PBEsol run on Zn2SeTe (Pmn21) finished: electron band mass = 0.09 m_0
PBE run on GeO₄Si (Cmmm, orthorhombic), (001)-plane biaxial strain: +1.6%, cell clamped out of plane finished: calculated Eg (direct) = 2.375 eV
r2SCAN run on Cd₄S₃Se₂Zn (R3m, rhombohedral), (0001) biaxial strain, ε = +1.6% finished: cell volume per atom = 26.1 Å³/atom
PBE+U run on Na2CrO3 (Fddd) finished: maximum site-projected spin moment = 2.190 μ_B
PET-OMAD-S (machine-learned potential) run on PtSi (Pm3̄m, cubic) finished: cell volume per atom = 14.2 Å³/atom; vs expt.: PtSi (Pnma): volume 14.79 Å³/atom (diffraction)
HSE06@PBE run on PbZnSeTe (R3m) finished: calculated energy band gap = 1.02 eV
PBEsol run on Mn2InSb (P-6m2) finished: cell volume per atom = 18.0 Å³/atom
mBJ run on C₂GeO₆ (C222, orthorhombic) finished: electron band mass = 0.69 m_0